DFT results

crystal  symmetry  case  method  average volume per atom [A^3/atom]  expt.
As₂AlB₃N₆  P3m1  pressure: 6 GPa  GFN1-xTB (tight binding)  9.7  -
perovskite MgGeO₃  -  uniaxial strain ε = +1.5% along [001]  MACE-MPA-0 (machine-learned potential)  9.6  unstrained MgGeO3 (C2/c): volume 10.88 Å³/atom (293 K, diffraction)
Pb3HfZr2Se9  P3m1  at 2 GPa  PET-OMat-S (machine-learned potential)  29.2  -
Hg2Cd2S3Se  P3m1  -  PET-OMAD-S (machine-learned potential)  25.9  -